First-principles data

Compound; Symmetry; Method; Result; experiment
monoclinic C8H12CdN8O4; No. 14; r2SCAN+rVV10; B 15.0 GPa; -
tetragonal Rh2Ir3; No. 139; DFT-r2SCAN; "real part ε1 of the complex permittivity for 633 nm light -29; imaginary part of the relative permittivity at 633 nm 40"; -
Sr2PdZn; R3m; r2SCAN+rVV10; "CIELAB lightness L* 82; redness (a*) -2; colour coordinate b* 11; CIE 1976 a,b chroma 11"; -
orthorhombic Y2ZrRu; No. 44; DFT-r2SCAN; "Y 4d orbital occupancy per atom 2.1; occupied Y 4d band centre relative to EF -1.53 eV; Zr 4d orbital occupancy per atom 3.0; occupied Zr 4d band centre relative to EF -1.66 eV; Ru 4d orbital occupancy per atom 7.4; occupied Ru 4d band centre relative to EF -2.20 eV"; -
CsCl-type PrZn; -; DFT-r2SCAN; average volume per atom 25.4 Å³/atom; volume = 25.16 Å³/atom (diffraction)
tetragonal Y2ScPt4Ga3; No. 115; DFT-r2SCAN; "⟨V_Bader⟩(Y) 15.7 Å³; ⟨V_Bader⟩(Sc) 10.7 Å³; ⟨V_Bader⟩(Pt) 25.3 Å³; ⟨V_Bader⟩(Ga) 15.1 Å³"; -
monoclinic AsP5; No. 8; r2SCAN+rVV10; "band-gap shift per unit pressure -121 meV/GPa; calculated change in band gap per unit volumetric strain 2.84 eV; calculated direct-gap volume deformation potential aV 2.63 eV; B 23.5 GPa"; -
trigonal K2Ga4O7; No. 162; DFT-r2SCAN; r2SCAN gap without SOC 3.83 eV; -
K3Y3PaS8; R-3m; r2SCAN+rVV10; "principal component of the electric field gradient at the potassium site -1.66 ×10²¹ V/m²; EFG asymmetry (K) 0.35; unsigned quadrupole coupling constant (QCC) of K 2.41 MHz; highest-frequency K NQR line 1.23 MHz; principal component of the electric field gradient at the yttrium site 2.28 ×10²¹ V/m²; EFG asymmetry (Y) 0.10"; -
hexagonal NbPdCu; No. 187; DFT-r2SCAN; "unscreened intraband plasma energy 5.97 eV; minimum unscreened plasma energy over polarizations 5.66 eV; ħω of the lowest plasmon 11.44 eV; αs (opaque sample) 38 %; luminous transmittance T_lum for a 10 nm thin film 17 %; hyperbolic window width 0.00 eV"; -
monoclinic Mo2Rh5Pt5; No. 12; DFT-r2SCAN; "principal component of the electric field gradient at the molybdenum site 2.06 ×10²¹ V/m²; EFG asymmetry (Mo) 0.38; unsigned quadrupole coupling constant (QCC) of Mo 1.10 MHz; highest-frequency Mo NQR line 0.320 MHz"; -
cubic Sr3Pt4Al4; No. 217; DFT-r2SCAN; "average net Bader charge per Sr atom 1.40 e; average net Bader charge per Pt atom -2.81 e; average net Bader charge per Al atom 1.76 e"; -
BaSr2V2O8; R-3m; DFT-r2SCAN; "density of states effective mass for electrons 5.4 m_0; electron effective density of states (Nc) at room temperature 3.2e+20 cm^-3; CB1–CB2 separation 0.21 eV; mh 4.0 m_0; DOS effective mass m*_DOS (holes) 8.5 m_0; VB effective density of states at room temperature 6.3e+20 cm^-3"; -
tetragonal Ba8As5Se; No. 82; r2SCAN+rVV10; "principal component of the electric field gradient at the selenium site 3.37 ×10²¹ V/m²; EFG asymmetry (Se) 0.00"; -
rhombohedral MgHf3Ni8; No. 160; DFT-r2SCAN; "unscreened intraband plasma energy 2.61 eV; ħω of the lowest plasmon 15.65 eV; quasi-static Q_LSPR (−ε1/ε2) at 633 nm 0.40; αs (opaque sample) 35 %; luminous transmittance T_lum for a 10 nm thin film 20 %; hyperbolic window width 0.00 eV"; -
rhombohedral Y8GeTe3S3; No. 166; r2SCAN+rVV10; "interband contribution to ε2 at 0.5 eV 46; interband contribution to ε2 at 0.75 eV 21; interband contribution to ε2 at 1 eV 16; interband contribution to ε2 at 1.25 eV 12; interband contribution to ε2 at 1.5 eV 8.8; interband contribution to ε2 at 2 eV 9.9"; -